Calculated properties

1. Mg2GaIn3O8 in R-3m: MACE-MPA-0 (machine-learned potential) formation energy -2.07 eV/atom
2. CoRh in Fd3̄m: MACE-MPA-0 (machine-learned potential) shear sound speed (polycrystalline) 3.405 km/s, elastic Debye temperature θ_D 479.8 K
3. ordered Zn₀.₅Cd₀.₅Se in P3m1: DFT-PBEsol elastic Debye temperature θ_D 215.7 K
4. In₂Cu₂AuNi in P3m1: DFT-PBEsol density of electronic states g(E) within roughly 0.2 eV on either side of the Fermi level 0.293 states/eV per atom
5. Fe2CoPd in P4mm: DFT-PBEsol density 9.527 g/cm^3, avg. NN distance r_NN 2.491 Å, lattice parameter a 2.692 Å, lattice constant c 20.00 Å, mean bond length between the Pd site and its 14 nearest neighbours 2.777 Å
6. Ti2Si3C5 in R3m, on the lattice of Sn2Si3C5: DFT (LDA) density of electronic states g(E) within roughly 0.2 eV on either side of the Fermi level 0.403 states/eV per atom
7. Mg₂Na₂CS in P4mm: DFT-PBEsol elastic constant C13 25.59 GPa, elastic constant C33 77.97 GPa, elastic constant C44 12.82 GPa, Voigt-Reuss-Hill Poisson ratio ν_VRH 0.270, longitudinal wave velocity of the polycrystalline aggregate 5.974 km/s, shear sound speed (polycrystalline) 3.354 km/s
8. MoO₃ (molybdenum(VI) oxide), 2D slab, biaxially strained in plane by +1.2%: HSE06@PBE electron affinity 6.21 eV
9. ScRhLi₂O₄ in P3̄m1, at a pressure of 7.5 GPa: DFT-PBEsol lattice parameter a 3.106 Å, lattice constant c 10.91 Å, density 4.113 g/cm^3, avg. NN distance r_NN 1.807 Å, d_min(O–first shell) 1.723 Å, longest O–neighbour distance in the first coordination sphere 1.727 Å
10. wurtzite aluminum phosphide: RPBE volume per atom 21.3 Å³ per atom
11. HfTiVTe6 in P3m1: optB88-vdW (remark: doubtful: it includes the strain energy of another functional's geometry) formation energy -0.57 eV/atom
12. TaZrBa₂O₆ in P4/mmm: DFT-r2SCAN volume per atom 14.3 Å³ per atom
13. SrCaZr2O6 in Fm-3m: DFT-PBEsol (remark: doubtful) direction-averaged hole mass m_h (harmonic mean) 1.242 mₑ
14. ordered SnS₁.₅Se₀.₅ in Cm, at a pressure of 6 GPa: r²SCAN+D3(BJ) (remark: doubtful) effective mass of electrons 0.28 mₑ
15. VTiHf₂O₈ in Cm: mBJ highest spin magnetic moment among all atomic sites 0.925 μB
16. Ti3Cu in Pm-3n: rVV10 formation energy -0.05 eV/atom
17. AgTaO₃ (silver tantalate) in R3̄c, -1.5% strain applied along the [0001] axis: DFT-PBEsol direction-averaged hole mass m_h (harmonic mean) 1.874 mₑ, E(ε) − E(0) 1.408 meV per atom, axial stress under uniaxial loading (tensile positive) -2.348 GPa
18. Ni₇FeCo₆ in P4/mmm: DFT-PBE volume per atom 11.2 Å³ per atom
19. Ge (germanium) in I4/mmm: MACE-MPA-0+D3(BJ) (machine-learned potential) shear modulus (VRH average) 23.94 GPa, VRH-averaged elastic modulus E 63.58 GPa, elastic constant C11 95.78 GPa, elastic constant C12 54.40 GPa, elastic constant C13 35.53 GPa, elastic constant C33 111.8 GPa [lab value: Ge (Fd-3m): shear modulus = 54.8 GPa, Young's modulus = 128 GPa]
20. 21R-SiC in R3m, +4.5% uniaxial strain along [1-100], other dimensions held: MEAM (force field) E(ε) − E(0) 26.65 meV per atom, axial stress under uniaxial loading (tensile positive) 17.80 GPa
21. HgGeSe₂, 2D slab: DFT-HSE06 (remark: doubtful: the step to a band edge, which was taken from another method's bands, may not hold here) calculated band-gap energy 0.50 eV
22. cubic germanium telluride in Fm3̄m: GW (G0W0@PBEsol) calculated band-gap energy 0.38 eV [lab value: GeTe (distorted rock salt, R3m): band gap = 0.6 eV]
23. NiFe₃ in Pm3̄m, fixed Fe₃Pt cell: EAM (force field) shear modulus (VRH average) 36.15 GPa, VRH-averaged elastic modulus E 97.83 GPa, elastic constant C11 124.8 GPa, elastic constant C12 104.2 GPa, elastic constant C44 77.89 GPa, Voigt-Reuss-Hill Poisson ratio ν_VRH 0.353
24. Sn₂Si₄C₃Ge₃ in P3m1, -0.8% strain applied along the [11̄00] axis: rev-vdW-DF2 volume per atom 17.4 Å³ per atom